| crystal | symmetry | case | functional | V/N [Å^3/atom] | lab value |
|---|---|---|---|---|---|
| BRu | Immm, No. 71 | - | hybrid DFT (HSE06) | 10.0 | - |
| CuHfTi | Cmmm, No. 65 | - | PET-OMat-S (machine-learned potential) | 17.1 | - |
| MoZrTi2O8 | P422 | - | CHGNet 0.3.0 (machine-learned potential) | 10.7 | - |
| AgAlS2 | Pna21 | - | DFT (r2SCAN) | 21.3 | AgAlS2 (P3m1): volume = 18.14 Å³/atom (diffraction) |
| ordered GaTe0.5S0.5 | P3m1, No. 156 | 17% unlike-species pairs, P3m1 ordering | PET-OMAD-S+D3(BJ) (machine-learned potential) | 24.0 | - |
| AlCu4Ni2 | R3m, No. 160 | -2.4% biaxial strain parallel to (0001) | DFT-PBEsol | 11.1 | - |
| N4Ti3 | Pnma, No. 62 | - | DFT (r2SCAN) | 10.0 | - |
| CaCl3Li | Cmc21, No. 36 | - | rev-vdW-DF2 | 22.2 | - |
| AgCa2Cl6Li | R3, No. 146 | - | PET-MAD-S 1.6 (machine-learned potential) | 24.6 | - |
| BeMnS2 | I-42d, No. 122 | external pressure of 1.5 GPa | DFT-PBEsol | 16.3 | - |
| C5H5N3O | P-1, No. 2 | external pressure of 8 GPa | r2SCAN+D3(BJ) | 7.3 | C5H5N3O (P-1) at ambient pressure: volume = 9.62 Å³/atom (122 K, diffraction) |
| GeNi2O4 | Fd-3m, No. 227 | external pressure of 5 GPa | WC | 9.7 | - |